formula; space group; case; theory; ΔG_pbx (pH 7, 0 V) [eV/atom]; proportion of atoms other than O and H forming aqueous or gaseous species at 0 V and pH 7 [%]; Pilling–Bedworth ratio for the O-containing solids formed at pH 7 and 0 V
PdLu6Ge2Si8; Pmm2; pH: 7; a Pourbaix diagram (r2SCAN, with tabulated energies of ions and oxides); 3.46; 91; 0.0